Computed values

RuCuAl4 (I422, tetragonal) was studied in SevenNet-l3i5 (machine-learned potential), where its volume per atom equals 15.6 Å³ per atom.
Within MACE-MPA-0 (machine-learned potential), ZnSiO3 (Ibam) is found to have a volume per atom of 14.5 Å³ per atom. In experiments on ZnSiO3 (C2/c), the volume is 11.05 Å³/atom (diffraction).
Within LDA, ideal β-cristobalite GeO2 (Fd-3m) (remark: doubtful) is found to have a volume per atom of 20.5 Å³ per atom. In experiments on GeO2 (P42/mnm), the volume is 9.23 Å³/atom (diffraction).
Fe8Co5Pd3 (Cmm2, orthorhombic) (+3% biaxial strain in the (001) plane) was studied in PET-OMat-S (machine-learned potential), where its volume per atom equals 12.9 Å³ per atom.
SnHf3O8 (P3m1, trigonal) (-1% biaxial strain in the (10-10) plane) was studied in PBEsol, where its volume per atom equals 29.4 Å³ per atom.
Within WC, BaPbTi2O6 (P4/mmm, tetragonal) is found to have a volume per atom of 12.4 Å³ per atom.
strontium titanate (SrTiO3) (R3m, rhombohedral) was studied in PBEsol+U (remark: doubtful), where its volume per atom equals 12.0 Å³ per atom. Experiment gives SrTiO3 (Pm-3m) a volume of 11.85 Å³/atom (diffraction).
Within PBEsol, Cu2AlGaO4 (P-3m1, trigonal) is found to have a volume per atom of 10.4 Å³ per atom.
Within PBEsol, Mn2Te3 (R-3c, rhombohedral) is found to have a volume per atom of 22.0 Å³ per atom.
Within PBEsol, CeYCo6B4 (P6/mmm, hexagonal) (+3% biaxial strain in the (0001) plane) is found to have a volume per atom of 10.9 Å³ per atom.
Sr3Fe2Al7 (R-3m, rhombohedral) was studied in PBE, where its volume per atom equals 20.8 Å³ per atom.
SnHf3Se8 (P-4, tetragonal) was studied in PBEsol, where its volume per atom equals 30.8 Å³ per atom.
Cs2PbMgBr6 (Pmm2, orthorhombic) was studied in SevenNet-l3i5 (machine-learned potential), where its volume per atom equals 38.9 Å³ per atom.
Within revPBE, θ-dinickel silicide (at 10 GPa) is found to have a volume per atom of 10.8 Å³ per atom. In the lab, Ni2Si (P63/mmc) at ambient pressure shows a volume of 10.22 Å³/atom (diffraction).
Zr2S3Te (Pmn21) (-1% biaxial strain in the (010) plane) was studied in rev-vdW-DF2, where its volume per atom equals 24.2 Å³ per atom.
Within PBE, B3Al3P5As (Pmm2, orthorhombic) is found to have a volume per atom of 16.4 Å³ per atom.
Within r2SCAN+D3(BJ), β-quartz silica (+1.5% uniaxial strain along [1-100]) is found to have a volume per atom of 13.7 Å³ per atom. When unstrained SiO2 (P6222) is measured, the volume is 13.23 Å³/atom (diffraction).
Ba2SrTi3O9 (Cmmm, orthorhombic) (at 10 GPa) was studied in MACE-MPA-0 (machine-learned potential), where its volume per atom equals 12.2 Å³ per atom.
NiAgIn4 (I422) (+1% biaxial strain in the (001) plane) was studied in SevenNet-0 (machine-learned potential), where its volume per atom equals 21.3 Å³ per atom.
Within AM05, TaVSe5 (P2/m, monoclinic) is found to have a volume per atom of 27.3 Å³ per atom.
Within PBE, Ni (Fm-3m) is found to have a volume per atom of 10.9 Å³ per atom. Experimentally, Ni (Fm-3m) has a volume of 10.94 Å³/atom (293 K, diffraction).
AlB2-type hafnium diboride (at 12 GPa) was studied in PBEsol, where its volume per atom equals 9.4 Å³ per atom. Experiment gives HfB2 (P6/mmm) at ambient pressure a volume of 9.90 Å³/atom (diffraction).
Within EAM (force field), Mg5Pb (R32, rhombohedral) is found to have a volume per atom of 23.7 Å³ per atom.
pyrite-type platinum diantimonide was studied in PBEsol, where its volume per atom equals 22.5 Å³ per atom. In the lab, PtSb2 (Pa-3) shows a volume of 22.28 Å³/atom (diffraction).